Computed values

At the DFT (PBEsol) level, Ag1 La2 Tb1 (I4/mmm) shows a magnetic moment of 1.52 μB/atom. According to vdW-DF-cx, Ni2Te (Cmcm) has a density of states within about 0.2 eV of the Fermi level of 1.174 states/eV per atom. According to hybrid DFT (HSE06), α-molybdenum diboride (#191) ((11-20) biaxial strain, ε = -1.5%) has a calculated band gap of 0.00 eV. Measurements on unstrained MoB2 (hexagonal, P6/mmm) find a band gap of 0 eV (metallic, no gap). At the DFT (PBEsol) level, NbAl5 (R32) shows a density of states within about 0.2 eV of the Fermi level of 0.242 states/eV per atom, a shear modulus (Hill average) of 84.96 GPa, a Young's modulus (Hill average) of 203.2 GPa, an elastic constant C11 of 201.7 GPa, an elastic constant C12 of 52.15 GPa and an elastic constant C13 of 58.96 GPa. At the PBEsol+DMFT level, Mn<sub>6</sub>Te<sub>5</sub>S (#146) (uniaxial strain ∥ [11-20]: +1.6%, transverse dimensions constant) shows a calculated band gap of 1.68 eV. At the DFT (PBEsol) level, α-tungsten trioxide (#130) ([100] axis strained uniaxially by +2.4%) shows a lattice constant c of 7.795 Å, a density of 6.859 g/cm³, a mean distance to the nearest neighbour of 1.843 Å, a shortest distance from W to its first shell of neighbours of 1.778 Å, a longest distance from W to its first shell of neighbours of 2.120 Å and a mean transverse strain of -0.826 %. In experiments on unstrained WO3 (P21/c), the density is 7.16 g/cm³. In experiments on unstrained WO3 (P4/ncc), a = 5.288, c = 7.863 Å (diffraction). At the DFT (PBEsol) level, Hf<sub>5</sub>NbAl<sub>2</sub>C<sub>4</sub> (#156) shows a density of states within about 0.4 eV of the Fermi level of 0.281 states/eV per atom. According to SOGGA11-X, Ca<sub>6</sub>HfS<sub>8</sub> (#225) ([111] axis strained uniaxially by -1.5%) has a calculated smallest direct gap of 5.037 eV.